crystal	space group	case	method	remark	result	lab value
rhombohedral barium orthovanadate (Ba$_3$V$_2$O$_8$)	No. 166	$\mathrm{Al_{V}}$, on 1 of 4 sublattice sites	DFT-PBEsol	-	calculated widest gap near the Fermi level 3.320 eV; calculated gap between filled and empty levels 0.000 eV	undoped Ba3V2O8 (R-3m): band gap = 3.8 eV (powder, diffuse reflectance)
Bi8Te3	C2/m	Sn substituting for Bi (site 4 of 4), 1 in 24	OFR2	doubtful: it includes the strain energy of another functional's geometry	substitution energy 0.42 eV	-